HSE run on cubic TaSi3Ge4 (P-43m, no. 215) finished: density of states within about 0.4 eV of the Fermi level = 0.328 states/eV per atom
rev-vdW-DF2 run on trigonal HfMo3Se2Te6 (P3m1, no. 156), As dopant on a Te site (site 5 of 6), 1 in every 24 substituted (remark: doubtful: it includes the strain energy of another functional's geometry) finished: substitution energy = 0.72 eV
r²SCAN run on zinc-blende boron nitride, Hg dopant on a B site, 1 in every 27 substituted finished: lattice constant a = 3.681 Å, mean distance from the doped site to its 4 nearest neighbours = 1.968 Å, change in volume per atom = 5.778 %
HSE run on kotulskite (PdTe) (P63/mmc) finished: density of states within about 0.2 eV of the Fermi level = 0.412 states/eV per atom, mean Fermi velocity = 6.853 10⁵ m/s
GGA-PBEsol run on orthorhombic Zr2Ti4VN7 (Imm2, no. 44), C dopant on a N site (site 2 of 7), doped with 7.14% carbon finished: density of states within about 0.4 eV of the Fermi level = 0.446 states/eV per atom
r2SCAN+D3(BJ) run on tetragonal Sb2OS2 (antimony oxysulfide) (P4/nmm, no. 129) finished: volume = 19.7 Å³/atom [observed: Sb2OS2 (P-1): volume = 22.01 Å³/atom (diffraction)]
MS-B86bl run on MgPt4Zn3 (I4/mmm), Sn substituting for Zn (next to 4 Mg and 8 Pt), 1 in 15 (remark: doubtful: it includes the strain energy of another functional's geometry) finished: substitution energy = 0.04 eV
r²SCAN run on cubic Sr2TiTaO6 (Fm-3m, no. 225), neutral O vacancy, cell size N_atoms = 30 finished: mean outward shift of the defect site's first shell of neighbours = -0.013 Å, largest shift of a host atom = 0.065 Å
r²SCAN run on Sc2SiS (Cmcm) finished: lattice constant a = 3.813 Å, lattice constant b = 20.31 Å, lattice constant c = 3.698 Å
r2SCAN+rVV10 run on orthorhombic Fe4Pd2Pt3 (Fmm2, no. 42) finished: density of states within about 0.4 eV of the Fermi level = 0.705 states/eV per atom, spin polarisation near the Fermi level = -51.85 %
r2SCAN+rVV10 run on hexagonal CoAl6Ge2 (P-62m, no. 189), (10-10) facet, 23.0 Å thick film finished: density of states within about 0.2 eV of the Fermi level = 0.251 states/eV per atom
rVV10 run on trigonal Nb3S4 (P-3m1, no. 164) finished: volume = 17.6 Å³/atom
LDA run on YTe2, slab cut parallel to the (100) plane, t ≈ 11 Å, outermost Te atoms replaced with S finished: work function = 5.98 eV
GGA-PBEsol run on CeCrS3 (Pnma), (010) surface, 7.4 Å film (remark: doubtful) finished: magnetic moment = 0.79 μB/atom
GGA-PBEsol run on MgBi4O8 (P-1), F substituting for O (next to 3 Bi), 6.25% F (remark: doubtful: the moment doesn't fit the electron count, so bands are partly filled on this k-mesh) finished: net spin moment of the cell = 0.555 μB, largest spin moment on one atom = 0.097 μB
r²SCAN run on rhombohedral KBr3 (potassium tribromide) (R-3m, no. 166), neutral Br vacancy (2-fold site), cell size N_atoms = 32 finished: net spin moment of the cell = 0.964 μB, largest spin moment on one atom = 0.296 μB
r²SCAN run on monoclinic Ca4IrCu (C2/c, no. 15), (0 0 1) facet, 8.0 Å thick film finished: mean distance to the nearest neighbour = 2.788 Å, distance between the film's outermost nuclei = 6.242 Å, shortest distance between two atoms = 2.706 Å
HSE run on orthorhombic BeCd4Te5 (Imm2, no. 44) finished: lattice constant a = 4.482 Å, lattice constant b = 22.57 Å, lattice constant c = 6.396 Å, density = 5.629 g/cm³, mean distance to the nearest neighbour = 2.682 Å, shortest distance between two atoms = 2.442 Å
GW (G₀W₀@r2SCAN) run on tetragonal PtSe (P4_2/m, no. 84), (1 0 1) facet, 9.6 Å thick film finished: calculated smallest direct gap = 0.953 eV
LDA run on triclinic Cd2Zn5Te7 (P1, no. 1), Hg dopant on a Zn site (site 2 of 5), 1 in every 10 substituted (remark: doubtful: it includes the strain energy of another functional's geometry) finished: substitution energy = 0.61 eV
GGA-PBEsol run on monoclinic Ca2Zn3In (Cm, no. 8), Ag dopant on an In site, 1 in every 4 substituted finished: substitution energy = 0.36 eV
GGA-PBEsol run on hexagonal BaPd2Ge (P6_3/mmc, no. 194), (11-20) facet, 6.6 Å thick film finished: surface energy = 0.93 J/m2
r2SCAN+SOC run on hexagonal Ti4GeC2Bi (P-6m2, no. 187), (11-20) facet, 4.7 Å thick film finished: density of states within about 0.2 eV of the Fermi level = 0.477 states/eV per atom
optB88-vdW run on tetragonal ordered In0.25Ga0.25Al0.5P (I-42m, no. 121), (1 0 0) facet, 5.6 Å thick film finished: ionization potential = 5.47 eV
GGA-PBEsol run on Co5Al (P-62m) finished: formation energy = -0.12 eV/atom
r2SCAN+SOC run on hexagonal zirconium(II) oxide, Lu dopant on a Zr site (6-fold site), 1 in every 18 substituted (remark: doubtful: it includes the strain energy of another functional's geometry) finished: substitution energy = -0.41 eV
LDA run on monoclinic ordered HfS0.8Se0.8Te0.4 (Cm, no. 8), Sb dopant on a Se site (site 3 of 4), 1 in every 8 substituted (remark: doubtful: it includes the strain energy of another functional's geometry) finished: substitution energy = 2.27 eV
PBEsol+SOC run on cubic Cs2UBr6 (dicesium uranium hexabromide) (Fm-3m, no. 225), (1 1 1) facet, 19.1 Å thick film (remark: doubtful) finished: work function = 4.04 eV
GGA-PBEsol run on Ta7Fe6 (R-3m), (10-11) surface, 12.5 Å film finished: surface energy = 3.37 J/m2
r2SCAN-L run on tetragonal ordered Fe3Ga0.5Al0.5 (P4/mmm, no. 123), Ni dopant on a Fe site (next to 4 Al and 8 Fe), doped with 16.7% nickel finished: density of states within about 0.4 eV of the Fermi level = 0.600 states/eV per atom, spin polarisation near the Fermi level = -51.00 %, net spin moment of the cell = 12.15 μB, largest spin moment on one atom = 2.482 μB
PBEsol+D3(BJ) run on BeP2 (P21/c), (001) surface, 3.4 Å film finished: electron affinity = 4.54 eV
r²SCAN run on Ba2As (Fm-3m), (110) surface, 16.4 Å film finished: work function = 2.40 eV